When rhombohedral KIO3 in R3m is calculated with BLYP, the calculated direct band gap is 2.85 eV. Measurements on KIO3 (P1) find an optical gap of 4.02 eV (single crystal, 298 K, optical absorption edge). When chalcopyrite CuInSe2 in I-42d is calculated with GGA-PBE, the average volume per atom is 25.4 A^3/atom. As measured, it has a volume of 24.24 Å³/atom (diffraction). When Ba2TiO4 in P21/c, monoclinic is calculated with vdW-DF3-opt2, the average volume per atom is 17.6 A^3/atom. When Ba2TiO4 (P21/c) is measured, the volume is 17.61 Å³/atom (diffraction). When C15 NdIr2 is calculated with GGA-PBEsol, the average volume per atom is 18.3 A^3/atom. When it is measured, the volume is 18.33 Å³/atom (diffraction). When SrHI3O9 in P21/c, monoclinic is calculated with RPBE (remark: it relaxed far from the starting structure), the average volume per atom is 18.1 A^3/atom. When GaBr3 in P21/c, monoclinic is calculated with HSEsol, the lattice parameter a is 9.020 angstrom, the b is 5.797 angstrom, the lattice parameter c is 11.218 angstrom and the ∠(a, c) is 107.86 °. We ran r2SCAN0 on Cs3Cu2I5 in Pnma, orthorhombic and found that its heat of formation is -1.31 eV per atom. When Ga4SnS7 in Pc, monoclinic is calculated with HSE, the heat of formation is -0.75 eV per atom. We ran r2SCAN0 on delafossite LaCuO2 and found that its calculated direct band gap is 4.81 eV. When hexagonal perovskite Ba5Nb4O15 is calculated with r²SCAN, the lattice parameter a is 5.811 angstrom and the lattice parameter c is 11.821 angstrom. Measurements on it find a = 5.79, c = 11.75 Å (Ba5Ta4O15 type). We ran MS2 on D023 ZrAl3 and found that its lattice parameter a is 3.994 angstrom and its lattice parameter c is 17.232 angstrom. When ZrAl3 (I4/mmm) is measured, a = 4.01, c = 17.32 Å (tetragonal). When Cs2CuCl4 in Pnma, orthorhombic is calculated with PBE+D3 (remark: in its own antiferromagnetic order), the net magnetization is 0.00 μ_B/atom. When Cs2CuCl4 (tetragonal layered, I4/mmm) is measured, the saturation moment per atom is 0.1557 μB (in the basal plane, 2 K, SQUID magnetization). We ran rVV10 on MnSiO3 clinopyroxene (remark: in its own antiferromagnetic order) and found that its net magnetization is 0.00 μ_B/atom. When clinopyroxene CaMgSi2O6 is calculated with LAK, Reuss's bound, as under hydrostatic pressure, the incompressibility is 117 GPa. In the lab, it shows a bulk modulus of 108 GPa (diopside, Reuss average from single-crystal elastic constants). When calcite-type CoCO3 is calculated with HSE, the incompressibility is 128 GPa. As measured, CoCO3 (R-3c) has a bulk modulus of 125 GPa. When A15 Nb3Ge is calculated with HSE, the net magnetization is 0.18 μ_B/atom. We ran MS2 on alpha-Zr in P63/mmc and found that its longitudinal sound speed cl is 4.86 km/s, its shear-wave speed is 2.57 km/s and its characteristic Debye temperature Θ is 299 K. Experimentally, it has a longitudinal speed of sound of 4.65 km/s (polycrystal, 293 K), a transverse speed of sound of 2.25 km/s (polycrystal, 293 K) and a Debye temperature of 290 K (calorimetric, limit T to 0 K). When hcp Cd in P63/mmc is calculated with r2SCAN+D4, the lattice parameter a is 2.949 angstrom and the lattice parameter c is 5.753 angstrom. In the lab, it shows a = 2.979, c = 5.616 Å (hcp, polycrystal, 298 K, powder x-ray diffraction). When LiFePO4 in Pnma, orthorhombic is calculated with HSE06+D3 (remark: D3 may have made this false; of the electrons alone, at long wavelengths), the index of refraction is 1.71 and the n_max − n_min is 0.00988. As measured, it has a refractive index of 1.7 (triphylite, at 589 nm, greatest principal value) and a size of the birefringence of 0.008 (triphylite). When zinc-blende CuCl in F-43m, cubic is calculated with B3LYP, the static dielectric constant κ is 7.9. Measurements on CuCl (F-43m) find a static permittivity of 7.5 (cubic, point group -43m, 298 K). We ran PBE0 on c-BN and found that its G (polycrystalline average) is 413 GPa, its isotropic modulus of elasticity E is 924 GPa, its Poisson's ratio (polycrystalline average) is 0.119, its second-order elastic constant C11 is 841 GPa, its second-order elastic constant C12 is 186 GPa and its second-order elastic constant C13 is 186 GPa. When BN (F-43m) is measured, the shear modulus is 409 GPa (cubic), the Young's modulus is 890 GPa (cubic), the Poisson's ratio is 0.12 (cubic), the C11 is 820 GPa (cubic (c-BN)) and the C12 is 190 GPa. We ran r²SCAN on rock-salt CsH and found that its average volume per atom is 32.4 A^3/atom. In the lab, it shows a volume of 32.40 Å³/atom (diffraction). We ran optB86b-vdW on bixbyite Y2O3 and found that its heat of formation is -3.79 eV per atom. Experimentally, it has a formation enthalpy of -1906 kJ/mol, or -3.9501 eV/atom (C-type (bcc), 298.15 K). We ran HSE06, corrected for spin-orbit coupling on CaTaO2N in Pmc21, orthorhombic and found that its calculated direct band gap is 2.78 eV. In the lab, CaTaO2N (perovskite, Pnma) shows a band gap of 2.4 eV.